Relaxed structures from a DFT study of Al on C's site in Si2CN4 (Aea2)

They can include metastable forms and reference structures, such as a clean host or a free molecule. Learned potentials proposed many of the starting structures, and made any amorphous part.

A periodic cell (AlC11N48Si24, charge +3), relaxed in HSE06 with forces of up to 0.22 eV/Å left:
84
Lattice="10.9346 0 0 5.4673 -6.963 -7.2743 5.4673 6.963 -7.2743" pbc="T T T"
C 16.172 0.091 -14.364
N 13.648 -1.141 -12.33
C 13.569 0.045 -11.981
C 19.133 0.089 -11.899
N 18.98 1.278 -11.903
N 19.283 -1.101 -11.847
N 13.475 1.204 -11.796
Si 7.645 -4.146 -9.774
Si 13.13 -4.109 -9.693
Si 10.374 -2.796 -9.711
Si 15.822 -2.755 -9.737
Si 11.443 2.817 -9.68
Si 16.877 2.823 -9.739
Si 8.669 4.112 -9.685
Si 14.179 4.219 -9.692
C 16.377 0.016 -9.495
N 16.437 1.208 -9.515
N 10.65 -1.163 -9.395
N 16.315 -1.185 -9.428
C 10.869 0.018 -9.417
N 11.088 1.198 -9.388
N 17.052 -3.789 -8.977
N 11.608 -3.748 -8.961
N 8.875 -3.282 -8.955
N 14.321 -3.074 -8.966
N 7.474 3.094 -8.963
N 12.955 3.239 -8.961
N 10.211 3.821 -8.969
N 15.703 3.824 -8.962
Si 11.478 -4.087 -7.293
Si 6.036 -3.754 -7.312
Si 8.743 -2.852 -7.3
Si 14.144 -2.691 -7.295
Si 7.597 2.684 -7.296
Si 13.129 2.934 -7.282
Si 15.909 4.109 -7.289
Si 10.354 4.219 -7.32
N 6.119 5.535 -7.159
N 8.251 -1.258 -7.067
Al 8.009 5.738 -7.081
N 10.121 5.954 -7.088
N 6.325 6.763 -7.105
N 11.163 -5.788 -7.048
N 13.893 -1.053 -7.014
C 8.198 -0.061 -7.04
C 13.658 0.127 -7.007
N 8.142 1.138 -6.96
N 13.428 1.304 -6.945
N 8.751 3.869 -6.615
N 14.361 3.925 -6.55
N 7.5 -3.837 -6.518
N 12.96 -3.686 -6.537
N 10.219 -3.207 -6.524
N 15.661 -3.15 -6.503
N 6.087 3.016 -6.522
N 11.608 3.389 -6.537
Si 13.103 -4.072 -4.862
Si 10.376 -2.745 -4.862
Si 11.428 2.904 -4.891
Si 8.658 4.144 -4.861
Si 14.184 4.247 -4.861
Si 7.634 -4.086 -4.8
Si 4.905 -2.776 -4.796
Si 5.938 2.79 -4.82
N 10.72 -1.1 -4.687
C 10.874 0.09 -4.714
N 11.026 1.283 -4.699
N 5.351 -1.179 -4.591
C 5.468 0.012 -4.529
N 5.589 1.197 -4.404
N 6.107 -3.792 -4.092
N 11.592 -3.712 -4.115
N 3.364 -3.074 -4.091
N 8.857 -3.119 -4.102
N 7.467 3.215 -4.099
N 12.942 3.256 -4.136
N 4.752 3.831 -4.118
N 10.184 3.868 -4.142
N 2.456 1.102 -2.389
C 2.613 -0.048 -2.185
C 8.233 0.068 -2.16
N 8.37 -1.122 -2.131
N 8.096 1.26 -2.131
N 2.751 -1.233 -1.821

A periodic cell (AlC11N48Si24, charge -2, net moment 1 μB), relaxed in HSE06 with forces of up to 0.11 eV/Å left:
84
Lattice="10.9346 0 0 5.4673 -6.963 -7.2743 5.4673 6.963 -7.2743" pbc="T T T"
C 16.366 0.025 -14.331
Al 10.278 -0.2 -13.571
N 19.806 -0.95 -12.373
C 13.686 0.026 -11.859
N 13.929 -1.15 -11.831
N 18.846 1.124 -11.778
N 13.463 1.204 -11.81
C 18.998 -0.107 -11.74
Si 13.157 -4.152 -9.701
Si 7.676 -4.091 -9.718
Si 15.899 -2.869 -9.678
Si 10.421 -2.823 -9.717
Si 16.942 2.778 -9.736
Si 11.441 2.861 -9.725
Si 14.225 4.112 -9.691
Si 8.695 4.154 -9.716
N 10.762 -1.168 -9.506
C 16.457 -0.056 -9.518
C 10.914 0.024 -9.534
N 16.63 1.127 -9.537
N 11.065 1.214 -9.52
N 16.267 -1.237 -9.441
N 7.505 3.167 -8.953
N 12.949 3.198 -8.963
N 15.691 3.636 -8.962
N 10.217 3.805 -8.95
N 11.65 -3.758 -8.942
N 17.101 -3.836 -8.927
N 8.916 -3.174 -8.941
N 14.375 -3.208 -8.942
Si 11.479 -4.121 -7.266
Si 8.715 -2.84 -7.265
Si 14.193 -2.807 -7.271
Si 7.706 2.754 -7.285
Si 13.13 2.809 -7.295
Si 15.986 4.012 -7.265
Si 10.379 4.162 -7.277
Si 5.883 -4.197 -7.189
N 8.364 1.184 -7.152
N 13.555 -1.237 -7.119
C 8.33 -0.015 -7.096
C 13.497 -0.04 -7.13
N 13.397 1.152 -7.104
N 11.044 -5.749 -7.047
N 8.32 -1.21 -6.994
N 10.745 5.799 -7.026
N 5.697 5.435 -6.915
N 5.194 -5.523 -6.611
N 15.75 -2.876 -6.57
N 6.161 2.798 -6.55
N 7.501 -3.798 -6.536
N 13.002 -3.828 -6.524
N 10.256 -3.15 -6.525
N 11.625 3.224 -6.533
N 14.403 3.643 -6.547
N 8.873 3.795 -6.517
Si 7.641 -4.126 -4.867
Si 4.899 -2.771 -4.867
Si 14.309 4.255 -4.949
Si 13.144 -4.227 -4.845
Si 10.403 -2.776 -4.847
Si 6.033 2.752 -4.844
Si 11.529 2.896 -4.847
Si 8.741 4.167 -4.844
N 10.716 -1.11 -4.623
C 11.012 0.055 -4.625
N 11.315 1.219 -4.591
N 5.143 -1.151 -4.414
C 5.453 0.003 -4.416
N 5.758 1.16 -4.33
N 6.157 -3.685 -4.101
N 11.629 -3.738 -4.119
N 3.416 -3.229 -4.102
N 8.884 -3.162 -4.112
N 7.529 3.205 -4.095
N 13.001 3.424 -4.094
N 4.809 3.739 -4.106
N 10.245 3.756 -4.093
N 2.643 1.225 -2.361
C 2.728 0.027 -2.302
N 2.84 -1.168 -2.237
C 8.244 -0.016 -2.192
N 8.041 1.167 -2.207
N 8.437 -1.199 -2.133

A periodic cell (AlC11N48Si24, charge -3), relaxed in HSE06 with forces of up to 0.14 eV/Å left:
84
Lattice="10.9346 0 0 5.4673 -6.963 -7.2743 5.4673 6.963 -7.2743" pbc="T T T"
C 16.427 -0.041 -14.332
Al 10.525 0.176 -13.385
C 19.764 0.062 -12.221
N 19.298 -1.124 -11.866
N 19.106 1.151 -11.884
N 13.975 -1.224 -11.788
C 13.737 -0.043 -11.777
N 13.533 1.132 -11.681
Si 14.16 4.014 -9.8
Si 13.134 -4.221 -9.728
Si 7.702 -4.112 -9.691
Si 15.88 -2.898 -9.695
Si 10.437 -2.826 -9.749
Si 11.417 2.826 -9.716
Si 16.906 2.768 -9.719
Si 8.687 4.169 -9.706
N 16.228 -1.258 -9.458
N 10.954 -1.218 -9.541
C 16.441 -0.073 -9.477
C 10.969 -0.016 -9.53
N 11.012 1.182 -9.471
N 16.64 1.105 -9.42
N 11.624 -3.836 -8.974
N 14.356 -3.26 -8.968
N 8.921 -3.111 -8.97
N 12.923 3.14 -8.952
N 7.472 3.209 -8.957
N 15.646 3.681 -8.992
N 17.096 -3.851 -8.919
N 10.195 3.768 -8.938
Si 11.478 -4.18 -7.288
Si 14.153 -2.846 -7.303
Si 8.843 -2.668 -7.303
Si 13.133 2.803 -7.28
Si 7.621 2.884 -7.279
Si 10.401 4.113 -7.267
Si 15.845 4.258 -7.321
Si 6.081 -4.015 -7.179
N 13.635 -1.237 -7.16
N 8.833 -0.973 -7.221
N 16.265 5.804 -7.161
N 11.049 -5.809 -7.059
C 13.566 -0.04 -7.126
C 8.411 0.142 -7.125
N 13.481 1.151 -7.053
N 8.024 1.265 -6.983
N 10.857 5.727 -7.03
N 15.674 -3.051 -6.554
N 6.111 3.163 -6.556
N 12.985 -3.848 -6.547
N 7.536 -3.361 -6.527
N 10.291 -3.198 -6.543
N 11.594 3.106 -6.523
N 14.334 3.737 -6.542
N 8.876 3.818 -6.522
N 6.188 -5.371 -6.21
Si 7.403 -4.361 -5.074
Si 5.981 2.832 -4.895
Si 14.195 4.255 -4.887
Si 13.179 -4.28 -4.849
Si 10.342 -2.944 -4.834
Si 4.862 -2.788 -4.845
Si 11.507 2.741 -4.838
Si 8.753 4.11 -4.833
N 10.691 -1.268 -4.572
N 5.191 -1.146 -4.58
C 10.95 -0.099 -4.603
C 5.433 0.024 -4.613
N 11.213 1.081 -4.596
N 5.675 1.195 -4.587
N 8.821 -3.348 -4.172
N 11.615 -3.871 -4.124
N 6.095 -3.703 -4.071
N 3.343 -3.112 -4.106
N 7.505 3.164 -4.118
N 12.993 3.192 -4.095
N 10.246 3.657 -4.088
N 4.775 3.755 -4.119
N 8.285 -1.279 -2.338
C 8.17 -0.093 -2.296
C 2.78 0.038 -2.161
N 8.04 1.108 -2.221
N 2.687 1.234 -2.163
N 2.914 -1.153 -2.127

A periodic cell (AlC11N48Si24, charge +1), relaxed in HSE06:
84
Lattice="10.9346 0 0 5.4673 -6.963 -7.2743 5.4673 6.963 -7.2743" pbc="T T T"
C 16.391 0.021 -14.31
N 13.604 -1.023 -12.569
C 13.6 0.118 -12.053
N 19.322 -1.111 -11.971
C 19.177 0.079 -11.929
N 19.032 1.272 -11.836
N 13.54 1.244 -11.713
Si 7.629 -4.106 -9.764
Si 13.12 -4.105 -9.718
Si 10.37 -2.821 -9.716
Si 15.854 -2.815 -9.698
Si 11.392 2.831 -9.685
Si 16.878 2.804 -9.726
Si 14.145 4.174 -9.662
Si 8.643 4.211 -9.628
N 10.689 -1.171 -9.493
C 10.837 0.02 -9.477
C 16.419 -0.023 -9.474
N 16.557 1.165 -9.501
N 16.281 -1.213 -9.403
N 10.982 1.212 -9.415
N 11.611 -3.755 -8.95
N 17.056 -3.849 -8.968
N 14.345 -3.168 -8.953
N 7.45 3.173 -8.954
N 12.911 3.181 -8.95
N 15.641 3.71 -8.954
N 10.191 3.864 -8.966
N 8.869 -3.239 -8.946
Si 6.069 -4.285 -7.274
Si 11.464 -4.113 -7.269
Si 14.232 -2.857 -7.268
Si 8.737 -2.836 -7.278
Si 7.634 2.738 -7.297
Si 13.06 2.764 -7.282
Si 15.821 3.987 -7.273
Si 10.363 4.175 -7.289
N 6.434 -5.934 -7.051
N 8.355 -1.219 -7.056
C 8.231 -0.033 -7.084
N 8.119 1.158 -7.064
N 11.101 -5.757 -7.029
N 14.01 -1.199 -6.986
C 13.687 -0.042 -7.039
N 13.373 1.117 -7.046
N 10.715 5.801 -6.991
Al 7.091 6.298 -7.04
N 5.579 5.421 -6.777
N 8.817 3.787 -6.584
N 7.527 -3.756 -6.477
N 12.964 -3.743 -6.51
N 15.701 -3.389 -6.505
N 10.242 -3.158 -6.515
N 6.104 2.977 -6.531
N 11.549 3.183 -6.545
N 14.291 3.711 -6.539
Si 4.907 -2.826 -4.864
Si 11.379 2.9 -4.862
Si 8.65 4.225 -4.936
Si 14.165 4.197 -4.895
Si 13.119 -4.078 -4.826
Si 7.643 -4.049 -4.797
Si 10.382 -2.744 -4.846
Si 5.954 2.79 -4.827
N 5.36 -1.201 -4.742
N 10.767 -1.108 -4.62
C 5.524 -0.019 -4.626
C 10.879 0.088 -4.604
N 5.7 1.159 -4.458
N 10.997 1.282 -4.531
N 6.109 -3.779 -4.079
N 11.587 -3.736 -4.104
N 8.858 -3.086 -4.081
N 3.357 -3.018 -4.06
N 7.449 3.326 -4.102
N 12.893 3.299 -4.124
N 4.709 3.746 -4.106
N 10.159 3.927 -4.138
N 2.611 1.16 -2.473
N 8.036 1.218 -2.279
C 8.196 0.032 -2.196
N 8.358 -1.154 -2.07
C 2.657 0.038 -2.123
N 2.645 -1.119 -1.627

A periodic cell (AlC11N48Si24, charge -2, net moment 1 μB), relaxed in DD-RSH-CAM with forces of up to 0.15 eV/Å left:
84
Lattice="10.9346 0 0 5.4673 -6.963 -7.2743 5.4673 6.963 -7.2743" pbc="T T T"
C 16.379 0.018 -14.355
Al 10.278 -0.189 -13.564
N 19.808 -0.96 -12.357
N 13.933 -1.143 -11.863
C 13.686 0.025 -11.888
N 18.903 1.148 -11.868
C 19 -0.084 -11.791
N 13.459 1.194 -11.846
Si 13.159 -4.156 -9.689
Si 7.671 -4.094 -9.701
Si 15.892 -2.857 -9.668
Si 10.421 -2.826 -9.708
Si 16.942 2.78 -9.722
Si 11.439 2.854 -9.711
Si 14.222 4.109 -9.681
Si 8.696 4.159 -9.702
N 10.739 -1.164 -9.518
N 16.223 -1.214 -9.463
C 10.918 0.017 -9.543
C 16.453 -0.047 -9.531
N 16.672 1.12 -9.549
N 11.098 1.196 -9.531
N 11.655 -3.751 -8.929
N 17.108 -3.793 -8.908
N 8.926 -3.199 -8.928
N 14.379 -3.222 -8.925
N 7.496 3.19 -8.937
N 12.936 3.22 -8.941
N 15.676 3.607 -8.945
N 10.206 3.78 -8.931
Si 11.48 -4.127 -7.259
Si 8.725 -2.839 -7.259
Si 14.192 -2.799 -7.262
Si 7.696 2.762 -7.276
Si 13.118 2.811 -7.28
Si 15.961 3.994 -7.254
Si 10.377 4.159 -7.266
Si 5.896 -4.183 -7.177
N 8.31 1.18 -7.161
N 11.093 -5.769 -7.072
N 13.619 -1.21 -7.136
C 8.337 -0.009 -7.119
C 13.505 -0.027 -7.148
N 13.355 1.152 -7.129
N 10.727 5.803 -7.056
N 8.389 -1.197 -7.037
N 5.623 5.428 -6.93
N 5.28 -5.547 -6.624
N 7.497 -3.753 -6.512
N 12.985 -3.786 -6.507
N 10.247 -3.185 -6.506
N 15.729 -2.915 -6.539
N 6.166 2.829 -6.529
N 11.625 3.239 -6.513
N 14.394 3.619 -6.52
N 8.878 3.779 -6.503
Si 7.641 -4.126 -4.858
Si 14.3 4.242 -4.932
Si 13.148 -4.207 -4.837
Si 4.902 -2.773 -4.846
Si 10.405 -2.788 -4.838
Si 6.032 2.755 -4.831
Si 11.513 2.887 -4.836
Si 8.736 4.166 -4.835
N 10.72 -1.117 -4.648
C 10.998 0.045 -4.646
N 11.28 1.208 -4.615
N 5.159 -1.147 -4.441
C 5.462 0.001 -4.441
N 5.763 1.151 -4.366
N 6.16 -3.689 -4.082
N 11.637 -3.731 -4.097
N 3.419 -3.218 -4.084
N 8.893 -3.182 -4.094
N 7.521 3.216 -4.077
N 12.989 3.402 -4.08
N 4.802 3.73 -4.092
N 10.237 3.751 -4.076
C 2.723 0.027 -2.29
N 2.592 1.213 -2.338
N 2.88 -1.156 -2.235
N 8.454 -1.19 -2.171
C 8.244 -0.017 -2.213
N 8.026 1.157 -2.219

A periodic cell (AlC11N48Si24, charge -3), relaxed in DD-RSH-CAM with forces of up to 0.11 eV/Å left:
84
Lattice="10.9346 0 0 5.4673 -6.963 -7.2743 5.4673 6.963 -7.2743" pbc="T T T"
C 16.419 -0.03 -14.357
Al 10.504 0.178 -13.386
C 19.728 0.069 -12.241
N 19.317 -1.134 -11.888
N 19.039 1.133 -11.91
N 13.965 -1.225 -11.834
C 13.739 -0.051 -11.833
N 13.549 1.119 -11.753
Si 14.177 4.035 -9.783
Si 13.146 -4.208 -9.712
Si 7.693 -4.121 -9.682
Si 15.881 -2.877 -9.688
Si 10.437 -2.832 -9.742
Si 11.432 2.83 -9.711
Si 16.912 2.778 -9.713
Si 8.695 4.156 -9.697
N 10.888 -1.205 -9.546
N 16.201 -1.23 -9.481
C 16.429 -0.056 -9.5
C 10.966 -0.013 -9.541
N 16.636 1.113 -9.451
N 11.072 1.174 -9.496
N 11.645 -3.802 -8.957
N 8.937 -3.161 -8.953
N 15.655 3.675 -8.97
N 17.104 -3.805 -8.904
N 14.368 -3.254 -8.95
N 7.472 3.216 -8.942
N 12.923 3.184 -8.939
N 10.197 3.749 -8.925
Si 11.496 -4.172 -7.279
Si 14.164 -2.823 -7.292
Si 8.847 -2.703 -7.294
Si 13.128 2.817 -7.275
Si 7.631 2.857 -7.274
Si 10.393 4.12 -7.26
Si 15.855 4.218 -7.289
Si 6.072 -3.995 -7.17
N 13.672 -1.209 -7.171
N 8.778 -1.015 -7.218
N 11.105 -5.812 -7.089
C 13.556 -0.025 -7.147
C 8.392 0.106 -7.148
N 13.421 1.154 -7.09
N 5.325 5.752 -7.07
N 10.78 5.753 -7.059
N 8.034 1.233 -7.04
N 12.989 -3.809 -6.532
N 7.547 -3.398 -6.519
N 10.293 -3.217 -6.53
N 15.678 -3.027 -6.537
N 6.131 3.13 -6.536
N 11.607 3.154 -6.508
N 14.35 3.694 -6.517
N 8.885 3.775 -6.505
N 6.134 -5.348 -6.208
Si 7.397 -4.371 -5.075
Si 5.991 2.815 -4.875
Si 14.204 4.246 -4.879
Si 13.181 -4.274 -4.846
Si 10.353 -2.929 -4.828
Si 4.873 -2.787 -4.831
Si 11.506 2.759 -4.832
Si 8.754 4.103 -4.828
N 10.694 -1.242 -4.614
N 5.187 -1.146 -4.556
C 10.944 -0.079 -4.639
C 5.444 0.013 -4.595
N 11.196 1.096 -4.634
N 5.7 1.173 -4.58
N 11.634 -3.835 -4.108
N 6.112 -3.702 -4.065
N 8.846 -3.338 -4.147
N 3.37 -3.145 -4.089
N 7.508 3.171 -4.1
N 12.986 3.201 -4.077
N 4.776 3.727 -4.103
N 10.243 3.662 -4.074
N 8.337 -1.249 -2.326
C 8.191 -0.074 -2.288
N 2.93 -1.159 -2.159
C 2.755 0.02 -2.182
N 8.034 1.118 -2.22
N 2.61 1.203 -2.178
